Task: estimate the GGA-PBE result for Ba2CuF6 (space group Cmce).
Answer: E_form -3.10 eV per atom

Q: What does r²SCAN+U give for MnRuO4 (space group I41md)?
A: The E_form is -1.56 eV per atom.

Task: estimate the r²SCAN result for monoclinic CsNaZnO2 (space group C2/c).
Answer: E_form -1.50 eV per atom

Task: estimate the HSE result for rhombohedral Al2(BO3)F3 (space group R32).
Answer: E_form -2.94 eV per atom

Q: What does GGA-PBE give for RuH (space group Fm-3m)?
A: The E_form is 0.13 eV per atom.

Q: What does r²SCAN+rVV10 give for trigonal GaZrSe3 (space group P3m1)?
A: The E_form is -1.21 eV per atom.

Q: What does HSE give for orthorhombic CuTaS3 (space group Pnma)?
A: The E_form is -0.89 eV per atom.

Task: estimate the GGA-PBE result for tetragonal zirconium silicon telluride (ZrSiTe) (space group P4/nmm).
Answer: E_form -0.81 eV per atom

Q: What does r²SCAN give for WMoO4 (space group P-1)?
A: The E_form is -2.08 eV per atom.

Q: What does r²SCAN give for tetragonal Hf9Ni11 (space group I4/m)?
A: The E_form is -0.42 eV per atom.

Q: What does r²SCAN+U give for Mg2CoO4 (space group Fd-3m)?
A: The E_form is -2.06 eV per atom.

Q: What does r²SCAN give for rhombohedral copper(I) cyanide (CuCN) (space group R3m)?
A: The E_form is 0.43 eV per atom.
As measured, CuCN (phase not stated) has a formation enthalpy of 95 kJ/mol (298 K).

Q: What does r²SCAN give for cubic CoBe3 (space group Fm-3m)?
A: The E_form is -0.14 eV per atom.

Task: estimate the r²SCAN result for monoclinic AgCo2CrS4 (space group C2/m).
Answer: E_form -0.60 eV per atom

Task: estimate the r²SCAN result for MoGeSi (space group Pnma).
Answer: E_form -0.31 eV per atom

Task: estimate the r²SCAN result for rhombohedral chromium carbodiimide (Cr2(CN2)3) (space group R-3c).
Answer: E_form -0.27 eV per atom

Task: estimate the GGA-PBEsol result for orthorhombic NaTcO3 (space group Pnma).
Answer: E_form -1.68 eV per atom

Task: estimate the GGA-PBE result for orthorhombic YNiSi3 (space group Cmmm).
Answer: E_form -0.70 eV per atom

Task: estimate the r²SCAN+U+rVV10 result for monoclinic CoTiCl5 (space group C2/m).
Answer: E_form -1.53 eV per atom

Q: What does GGA-PBE give for orthorhombic Mn2Ni2Pt3Au (space group Pmmm)?
A: The E_form is -0.23 eV per atom.

Task: estimate the GGA-PBE result for orthorhombic Rb3Au7 (space group Cmmm).
Answer: E_form -0.28 eV per atom

Task: estimate the rev-vdW-DF2 result for tetragonal lithium difluorophosphate (LiPO2F2) (space group P-421m).
Answer: E_form -2.56 eV per atom

Task: estimate the r²SCAN result for Mn2PdBi2 (space group P63mc).
Answer: E_form -0.18 eV per atom

Q: What does r²SCAN give for hexagonal Hf2ZrB6 (space group P6/mmm)?
A: The E_form is -1.07 eV per atom.

Task: estimate the rev-vdW-DF2 result for SO2Cl2 (space group Fdd2).
Answer: E_form -0.80 eV per atom

Q: What does GGA-PBE give for valentinite (antimony(III) oxide)?
A: The E_form is -1.28 eV per atom.
Experiment gives Sb2O3 (Pccn) a formation enthalpy of -708.7 kJ/mol (298 K, assessed thermochemical value).

Task: estimate the GGA-PBE result for rhombohedral U2ZrB4H2 (space group R-3m).
Answer: E_form -0.56 eV per atom

Q: What does GGA-PBE give for IrIn (space group P63/mmc)?
A: The E_form is 0.10 eV per atom.

Task: estimate the r²SCAN+rVV10 result for hexagonal LaHCl2 (space group P63/mmc).
Answer: E_form -2.17 eV per atom

Task: estimate the r²SCAN result for tetragonal BaPd2Ge2 (space group I4/mmm).
Answer: E_form -0.69 eV per atom

Task: estimate the r²SCAN+rVV10 result for GeIBr2 (space group C2/m).
Answer: E_form -0.51 eV per atom

Task: estimate the r²SCAN result for rhombohedral Ca2Au3Zn14 (space group R-3m).
Answer: E_form -0.27 eV per atom